First-principles data

At the PBE level, a (010) slab of Co2VTiSi2 (No. 11) (7.2 Å thin film) shows a density of states within about 0.2 eV of the Fermi energy of 1.075 states/eV per atom.
According to LDA, ordered Hf0.5Ti0.5Si2 (No. 11) (remark: doubtful: it includes the strain energy of another functional's geometry) has a formation energy of -0.67 eV per atom.
At the r²SCAN level, a (010) slab of ordered Zr0.5Ti0.5C (No. 59) (4.5 Å thin film) shows a vacuum work function of 3.18 eV.
At the PBE+D3(BJ) level, a neutral sulfur vacancy (site 1 of 3) in ordered Hf0.5Zr0.5S1.5Se0.5 (No. 156) (24-atom simulation cell, with respect to the elemental phases) shows a formation energy of 4.35 eV.
According to r²SCAN, a neutral selenium interstitial in BiSbSeTe2 (No. 1) (30-atom simulation cell, with respect to the elemental phases) (remark: doubtful: it includes the strain energy of another functional's geometry) has a formation energy of 1.72 eV.
According to PET-OMat-S+D3(BJ) (machine-learned potential), cuprite cuprous oxide has an atomic volume of 12.7 Å3/atom. When Cu2O (Pn-3m) is measured, the volume is 12.97 Å³/atom (diffraction).
At the rSCAN level, a (010) slab of ordered In0.25Ga0.25Al0.5Sb (No. 8) (11.0 Å thin film) (remark: doubtful: it includes the strain energy of another functional's geometry) shows a surface energy σ of 0.55 J m⁻².
At the PBEsol+D3(BJ) level, a neutral H vacancy in Sr2H2ClBr (P4mm) (24-atom cell) shows a total magnetization of the cell of 0.999 μ_B and a largest single-site spin moment (m_max) of 0.054 μ_B.
According to r²SCAN, PtAg3 (No. 221) has an atomic volume of 16.7 Å3/atom.
At the PBE+D3(BJ) level, a freestanding sheet of antimony selenide (Sb2Se3) (No. 62) (layer count 2) shows a valence band maximum below the vacuum level of 4.97 eV. When Sb2Se3 (orthorhombic, Pbnm setting, Pnma) is measured, the ionisation energy is 5.13 eV ((100) face, XPS valence band edge and secondary electron cut-off).
According to PBEsol, ordered Hf0.5Zr0.25Ti0.25O2 (No. 21) has a lattice parameter a of 5.552 Å, a cell parameter along the b axis of 10.32 Å, a lattice parameter c of 5.561 Å, a crystallographic density Dx of 6.507 g/cm^3, a ⟨dNN⟩ of 2.000 Å and a mean nearest-neighbour (NN) distance of hafnium for a coordination number of 6 of 2.063 Å.
According to PBE+D3, S substituting for Se (next to 1 In and 2 Sb) in InSb3Se2Te4 (P1) (1 in 6) (remark: doubtful: it includes the strain energy of another functional's geometry) has a substitution energy of 0.00 eV.